- tetragonal Tc₂Ca₂Sr₃BaO₁₂ (P4̄, #81): MS1 (remark: doubtful: it includes the strain energy of another functional's geometry) formation energy -2.48 eV/atom
- Hf3Zr2Se10, neutral Se vacancy (site 3 of 5) in a sheet, 30-atom cell: DFT-HSE06 theoretical gap between filled and empty levels 0.000 eV
- (112̄0) trigonal Al₂WV₃C₂ surface (P3m1, #156), 4.4 Å thick film: SOGGA work function 4.04 eV
- wolframite-type indium tantalate, substitutional copper impurity at the tantalum site (CuTa), site fraction 1/4: TM (remark: doubtful: it includes the strain energy of another functional's geometry) substitution energy 11.85 eV
- monoclinic MoWO₆ (Pm, #6), two-dimensional crystal, 1 ML: rev-vdW-DF2 cleavage energy 0.30 J/m2
- tetragonal Ni₅Fe₄ (I4/mmm, #139): MACE-MPA-0 (machine-learned potential) (remark: without LO-TO splitting) highest zone-center phonon 253 cm-1
- monoclinic PdTaTe₂ (P2₁/c, #14), two-dimensional crystal, 2L: HSE06+D3(BJ) (remark: doubtful) density of states within about 0.2 eV of the Fermi level 0.274 states/eV per atom
- rhombohedral Cu₂YMg₄ (R3̄m, #166), neutral antisite yttrium on the magnesium sublattice (YMg) (4-fold site), supercell of 28 atoms: DFT-r2SCAN mean outward shift of the defect site's first shell of neighbours 0.115 Å, largest shift of a host atom 0.199 Å
- NiAl (I41/amd), Ga substituting for Al, 1 in 18: DFT (LDA) (remark: doubtful: it includes the strain energy of another functional's geometry) substitution energy 0.37 eV
- IrAsTe (Pca21): r2SCAN+D3(BJ) electron effective mass 0.72 m_e
- (0 1 0) orthorhombic ZrHfGe₂ surface (Pmc2₁, #26), 5.3 Å thick film: DFT-r2SCAN density of states within about 0.2 eV of the Fermi level 1.085 states/eV per atom
- Zn5S2SeTe2 (Cm), neutral S vacancy (site 1 of 2), 30-atom cell, from the pure elements: r2SCAN+SOC (remark: doubtful: it includes the strain energy of another functional's geometry) formation energy 3.95 eV
- La4RhPd (P4/mcc), (101) surface, 7.1 Å film: DFT-PBEsol density of states within about 0.2 eV of the Fermi level 1.228 states/eV per atom
- (1 0 0) tetragonal MoTiNb₂C₄ surface (I4̄m2, #119), 4.4 Å thick film: DFT-HSE06 (remark: doubtful: it includes the strain energy of another functional's geometry) surface energy 1.59 J/m2
- orthorhombic NiLa₂O₄ (Cmce, #64): DFT-HSE06 largest spin moment on one atom 1.709 μB [experiment: ordered moment 1.7 μB (for Ni, roughly, by neutron diffraction)]
- monoclinic Ga₂In₃As₅ (C2, #5): r2SCAN+D3(BJ) formation energy -0.39 eV/atom
- (1 0 0) orthorhombic Al₄InP₂As₃ surface (Imm2, #44), 8.0 Å thick film: DFT-PBEsol surface energy 0.79 J/m2
- monoclinic WNb₄Se₁₀ (Cm, #8), neutral selenium vacancy (VSe) (site 6 of 10), 45-atom host supercell, chemical potentials taken from the elemental phases: r2SCAN+rVV10 formation energy 2.49 eV
- monoclinic Pt₃V (P2₁/m, #11): MEAM (force field) volume 14.5 Å³/atom [experiment: Pt3V (Pm-3m): volume 14.59 Å³/atom (diffraction)]
- AuGaSe2 (P42/m), neutral Ga vacancy, 32-atom cell: DFT-PBEsol net spin moment of the cell 1 μB, largest spin moment on one atom 0.175 μB
- (0 1 0) orthorhombic Cr₄N surface (Fdd2, #43), 4.6 Å thick film: EV93 (remark: doubtful) density of states within about 0.2 eV of the Fermi level 0.554 states/eV per atom, spin polarisation near the Fermi level -2.97 %, largest spin moment on one atom 2.071 μB
- (0 1 0) monoclinic AuSrSbTe₃ surface (P2₁/m, #11), 8.8 Å thick film: DFT-r2SCAN ionization potential 4.71 eV
- tetragonal GaIn₄P₃Sb₂ (I4̄m2, #119), neutral phosphorus vacancy (VP) (next to 2 Ga and 2 In), 30-atom host supercell, chemical potentials taken from the elemental phases: DFT-r2SCAN formation energy 2.87 eV
- orthorhombic potassium tin tribromide (Cmcm, #63): DFT (LDA) (remark: doubtful: it includes the strain energy of another functional's geometry) formation energy -1.47 eV/atom